Simulation summary

PET-OMAD-S (machine-learned potential) predicts that AgAlS2 (P3m1) (under biaxial strain of +0.5% in the (10-10) plane) has an atomic volume of 18.0 Å³/atom. Experimentally, unstrained AgAlS2 (P3m1) has a volume of 18.14 Å³/atom (diffraction).
r²SCAN+SOC gives ZnPtSn (F-43m) an atomic volume of 19.5 Å³/atom.
r2SCAN predicts that TaV2C (Cmcm) has an atomic volume of 11.8 Å³/atom.
PBEsol predicts that Ca6SeS5 (P-62m) has an atomic volume of 23.2 Å³/atom.
r²SCAN-L gives LiAlC2O6 (R-3) an atomic volume of 8.6 Å³/atom.
r2SCAN predicts that HgZn3SeTe3 (R3m) (at 3 GPa) has an atomic volume of 27.2 Å³/atom.
PBEsol gives Au2InAlSe4 (I-4) an atomic volume of 25.4 Å³/atom.
PBEsol predicts that SnPtS3Se (C2/m) has an atomic volume of 22.6 Å³/atom.
HSE06 gives CsLiCdF6 (P312) an atomic volume of 18.7 Å³/atom.
CAM-B3LYP gives InGa3As4 (R3m) an atomic volume of 24.2 Å³/atom.
r²SCAN+D3(BJ)-ATM predicts that B19 MoRh (Pmma) has an atomic volume of 14.4 Å³/atom.
PBEsol predicts that LaPtCu4 (P-6m2) has an atomic volume of 15.8 Å³/atom.